formula; space group; system; experiment; method; remark; V/N [Å3/atom]
tetragonal FeCo2PtN; P4/mmm; -; -; r2SCAN; -; 11
tetragonal CaPdPtGe2; I-4m2; -; -; r2SCAN; -; 19
hexagonal YCo3B2; P6/mmm; -; volume = 11.01 Å³/atom (diffraction); r2SCAN; -; 11
Ca3S2Se; P-3m1; -; -; WC; -; 23
Ti3Cu4; I4/mmm; +0.5% uniaxial strain along [001]; unstrained Ti3Cu4 (I4/mmm): volume = 13.86 Å³/atom (diffraction); EAM (force field); doubtful: it relaxed to a cell whose proportions differ from the given one's by over 8%; 14
cubic GaSb; -; +2.4% biaxial strain in the (111) plane; -; PBEsol; -; 30
monoclinic Cs3KAg2P2; Pm; -; -; vdW-DF; -; 36
monoclinic CuAgB2S2Se2; C2; +1.6% biaxial strain in the (010) plane; -; PBEsol; -; 16
Li2ZnSnTe4; I-42m; -; -; PBEsol; -; 30
rhombohedral Sr2PdSe; R-3m; -; -; PBEsol; -; 29
orthorhombic Al6AsSb5; Pmm2; -; -; PET-MAD-S 1.6 (machine-learned potential); -; 28
rhombohedral In3Al2P2Bi3; R3m; -; -; r2SCAN; -; 31
hexagonal Ti6TaSiC4; P-6m2; -; -; PET-MAD-S 1.6 (machine-learned potential); -; 13
CdHgZn3Se5; Imm2; -; -; PBEsol; -; 25
orthorhombic La2PtNiZn4; Amm2; -; -; SevenNet-l3i5 (machine-learned potential); -; 20
orthorhombic Sn5S2Se3; Immm; -; -; PET-OMat-S (machine-learned potential); -; 27
geikielite (MgTiO3); -; -; volume = 10.25 Å³/atom (diffraction); PET-MAD-S 1.6 (machine-learned potential); -; 10
monoclinic TeO2; C2; at 1.5 GPa; TeO2 (P41212) at ambient pressure: volume = 14.66 Å³/atom (diffraction); HSE06; -; 15
cubic TiMnRhGe; F-43m; +1.6% biaxial strain in the (001) plane; -; LDA; -; 13
rhombohedral VB3; R-3m; -; -; PBEsol; -; 8
triclinic TiAgF6; P-1; +1% biaxial strain in the (001) plane; unstrained TiAgF6 (P-1): volume = 14.10 Å³/atom (diffraction); PBEsol; -; 15
rhombohedral LaCo2Al; R-3m; -; -; HSE12s; -; 22
hexagonal MgSn5; P-62m; -; -; optB88-vdW; -; 29
rhombohedral In3Ga2N4As; R3m; +2.25% uniaxial strain along [0001]; -; HISS; -; 16
monoclinic TlLiCd3O4; Cm; -; -; r2SCAN; -; 15
AlPd3; Pm-3m; -; -; PET-OMat-S (machine-learned potential); -; 15
orthorhombic Ti3MoIr2; Cmmm; +0.5% biaxial strain in the (001) plane; -; HISS; -; 15
tetragonal LaW2Si2C; P4/mmm; -; -; HISS+SOC; -; 16
monoclinic LuHfPd2; Pm; -; -; r2SCAN; -; 19
trigonal TiHfS2Se2; P-3m1; at 6 GPa; -; r2SCAN+D3(BJ)+SOC; -; 20
alpha-AlAsO4; -; -0.75% biaxial strain in the (0001) plane; unstrained AlAsO4 (P3121): volume = 13.61 Å³/atom (173 K, diffraction); PET-OMat-S (machine-learned potential); -; 14
orthorhombic LaNi4Ga; Cmmm; -; -; HSE06; -; 15